Mn2FePtNi12 (space group Pmmm, orthorhombic) (+1% equibiaxial strain in (010)) was studied in PBEsol, where its volume equals 11.1 Å³ per atom.
Within GFN1-xTB (tight binding), titanium disulphide (space group P-3m1, trigonal) (+1.5% (0001) biaxial strain, out-of-plane dimension fixed) (remark: doubtful: it relaxed to a cell whose proportions differ from the given one's by over 8%) is found to have a lowest optical phonon at the zone centre (negative if imaginary) of 212.0 cm⁻¹.
NiAs-type RhBi was studied in PBEsol, where its volume equals 21.8 Å³ per atom. In experiments on it, the volume is 20.55 Å³/atom (diffraction).
Within Stillinger-Weber (force field), Hg4Zn2Se3Te3 (space group Pm, monoclinic) is found to have a volume of 28.9 Å³ per atom.
A two-dimensional structure of VSeTe (+1% uniaxial strain along the shortest lattice vector) was studied in PBE, where its transverse strain in the plane equals -0.327 %.
MgZnSi2N4 (space group Pc) (+1% biaxial strain in the (001) plane) was studied in PBE, where its hole mass (harmonic mean over directions) equals 1.176 m_e, its energy relative to the unstrained cell equals 2.193 meV/atom and its mean in-plane stress, positive in tension equals 3.401 GPa.
Zn4S2SeTe (space group P3m1) (P3m1 order with 10% unlike pairs) was studied in PET-MAD-S 1.6+D3(BJ) (machine-learned potential), where its formation energy equals -0.83 eV per atom.
rock-salt vanadium(IV) carbide was studied in SCAN, where its density of states within about 0.2 eV of the Fermi level equals 0.539 states/eV per atom and its mean Fermi velocity equals 4.906 10⁵ m/s.
Within PBE+D3(BJ), CdPbO2 (space group P2_1/m, monoclinic) is found to have a density of 7.681 g/cm³, a mean distance to the nearest neighbour of 2.229 Å, a lattice constant a of 5.424 Å, a lattice constant b of 3.955 Å, a lattice constant c of 7.119 Å and a β of the conventional cell of 95.36 °.
Within PBE, FeB-type titanium monosilicide (-3.6% [010] uniaxial strain, lateral dimensions fixed) is found to have a calculated band gap of 0.00 eV. When unstrained TiSi (Pnma) is measured, the band gap is 0 eV (metallic, no gap).
TeSe (space group C2, monoclinic) was studied in revPBE+D3(BJ), where its formation energy equals -0.01 eV per atom.
Within PBEsol, YAlN2 (space group Pmmn, orthorhombic) (remark: doubtful) is found to have an electron effective mass of 0.34 electron masses.
Within PBE, RuAgO3 (space group Fd-3m) is found to have a density of states within about 0.4 eV of the Fermi level of 0.770 states/eV per atom.
InFe2GaO6 (space group P-3m1) (spins alternating (0001) planes) was studied in PBEsol, where its lattice constant a equals 3.210 Å, its lattice constant c equals 11.78 Å, its density equals 6.197 g/cm³ and its mean distance to the nearest neighbour equals 1.936 Å.
Y6NiI10 (space group P-1) (+1.5% uniaxial strain along [001], other dimensions held) was studied in PBEsol, where its mean distance to the nearest neighbour equals 2.893 Å, its shortest distance from Y to its first shell of neighbours equals 2.632 Å and its longest distance from Y to its first shell of neighbours equals 2.640 Å.
HgPbTe2 (space group P4/mmm, tetragonal) was studied in PBEsol (remark: without LO-TO splitting), where its highest zone-center phonon equals 103 cm⁻¹.